At the r2SCAN+rVV10 level, MgRu₂O₈ (P1) shows a net magnetic moment of 0.18 μB per atom.
At the r2SCAN+U level, ZnMn3O7 (R-3) shows a net magnetic moment of 0.82 μB per atom.
According to r2SCAN+rVV10, C₃₂H₂₈MnO₁₀ (P-1) has a net magnetic moment of 0.00 μB per atom.
At the r2SCAN level, Ca₃MnN₃ (Cmcm) shows a net magnetic moment of 0.00 μB per atom.
According to r2SCAN+U, BaFe₂(SeO₃)₄ (P2/c) has a net magnetic moment of 0.00 μB per atom.
According to r2SCAN+U+rVV10, Ni3Si2O5(OH)4 (P31m) has a net magnetic moment of 0.33 μB per atom.
At the r2SCAN level, Ba₂Ir₃O₉ (I23) shows a net magnetic moment of 0.00 μB per atom.
At the r2SCAN+rVV10 level, Y₄PS (C2/m) shows a net magnetic moment of 0.00 μB per atom.
According to r2SCAN+U, CuMn3(PO4)4 (Pm) has a net magnetic moment of 0.42 μB per atom.
According to r2SCAN, spinel zinc thiochromite has a net magnetic moment of 0.86 μB per atom. Experimentally, it has a saturation moment per atom of 0.8571 μB (single crystal, in a saturating field, 1.5 K, pulsed-field magnetisation).
At the r2SCAN level, Ba3LaIr2O9 (C2/c) shows a net magnetic moment of 0.07 μB per atom.
At the r2SCAN+U+rVV10 level, Mg₃VCl₈ (R-3m) shows a net magnetic moment of 0.00 μB per atom.